DFT results

Formula & Space group & System & Method & Remark & Result & expt. \\
\hline
orthorhombic Al$_2$BP$_3$ & #44 & biaxial ε$_∥$ = +2.25%, (001) plane & DFT-r2SCAN & - & energy relative to the unstrained cell 9.730 meV/atom; mean in-plane stress, positive in tension 3.932 GPa & - \\
wurtzite GaN & #186 & +2.4% axial strain in the [1$\bar{1}$00] direction & GFN1-xTB (tight binding) & - & energy relative to the unstrained cell 3.353 meV/atom; uniaxial stress, positive in tension 3.454 GPa & - \\
rhombohedral Mg$_2$Cd$_3$S$_4$Te & #160 & using the Mg$_2$Zn$_3$S$_4$Te cell parameters & HLE17 & - & theoretical band gap 1.36 eV & - \\
trigonal MgCd$_2$S$_2$Te & #156 & - & DFT-HSE06 & - & theoretical band gap 1.01 eV & - \\
tetragonal CuHg$_2$GaS$_4$ & #82 & - & DFT-HSE06 & - & theoretical band gap 0.98 eV & - \\
hexagonal SiC & #187 & uniaxial ε_[0001] = -3%, ε$_⊥$ = 0 & DFT (LDA) & - & energy relative to the unstrained cell 2.368 meV/atom; uniaxial stress, positive in tension -1.217 GPa & - \\
orthorhombic Ba$_2$Hg$_3$Ga & #25 & - & DFT-HSE06 & - & bulk modulus 30 GPa & - \\
Ba3SrNb2O9 & P-3m1 & - & DFT (LDA) & - & volume 14.9 Å³ per atom & Ba3SrNb2O9 (P63/mmc): volume = 16.33 Å³/atom (diffraction) \\
CaPd2 & Imma & - & PET-OMat-S (machine-learned potential) & without LO-TO splitting & top optical phonon 203 cm⁻¹ & - \\
BaGe2I6 & R-3m & - & r²SCAN+rVV10 & - & hole mass (harmonic mean over directions) 1.628 m_e & - \\
tetragonal NbGeAs & #129 & - & rSCAN & - & energy of formation -0.52 eV per atom & - \\
orthorhombic HfTiVN$_3$ & #44 & - & PET-OMat-S (machine-learned potential) & without LO-TO splitting & top optical phonon 602 cm⁻¹ & - \\
B1 MgSe & - & -0.75% axial strain in the [111] direction & DFT-HSE06 & - & theoretical smallest direct gap 3.530 eV & unstrained MgSe (zincblende, F-43m): band gap = 4.0 eV \\
FeB-type HfSi & - & pressurized to 5 GPa & DFT-PBEsol & - & theoretical band gap 0.00 eV & - \\
NbMo3CN & Imm2 & - & DFT-r2SCAN & - & volume 12.4 Å³ per atom & - \\
Sc2AsS & C2/m & - & r²SCAN-L & - & density of states within about 0.4 eV of the Fermi level 0.428 states/eV per atom & - \\
tetragonal MgAg$_2$GeS$_4$ & #82 & - & DFT-PBEsol & - & energy of formation -0.55 eV per atom & - \\
orthorhombic Ag$_2$CuSnS$_4$ & #42 & - & DFT-PBEsol & - & energy of formation -0.25 eV per atom & - \\
Mg2BeHgZn2TeS5 & P1 & - & DFT-PBEsol & - & transverse speed of sound in a polycrystal 2.414 km/s; elastic Debye temperature 289.5 K & - \\
WH & P63/mmc & - & DFT-HSE06 & - & density of states within about 0.4 eV of the Fermi level 0.281 states/eV per atom & - \\
HfTi3Si2C6 & P3m1 & +1.5% biaxial strain in the (0001) plane, other dimensions held & DFT-HSE06 & - & theoretical band gap 1.52 eV & - \\
fcc Pt & - & - & DFT-r2SCAN & - & density of states within about 0.2 eV of the Fermi level 1.783 states/eV per atom; mean Fermi velocity 4.294 10⁵ m/s; shear modulus (Hill average) 52.57 GPa; Young's modulus (Hill average) 148.2 GPa; elastic constant C11 332.5 GPa; elastic constant C12 245.2 GPa & shear modulus = 63 GPa, Young's modulus = 165 GPa (fcc, 298 K, annealed), C11 = 347 GPa (fcc), C12 = 251 GPa (cubic, single crystal, 298 K) \\
cubic ZrTiCl$_6$ & #225 & - & DFT-PBEsol & not the ground state & density of states within about 0.4 eV of the Fermi level 0.511 states/eV per atom; spin polarisation near the Fermi level 44.09 %; shear modulus (Hill average) 25.53 GPa; Young's modulus (Hill average) 63.35 GPa; elastic constant C11 112.9 GPa; elastic constant C12 4.66 GPa & - \\
2H-WS$_2$ & - & biaxially strained by +1.5% in the (0001) plane, cell otherwise fixed & HSE06+D3(BJ) & - & theoretical smallest direct gap 2.031 eV & unstrained WS2 (P63/mmc): smallest direct gap = 2.0 eV (300 K, A exciton transition energy, exciton binding not added) \\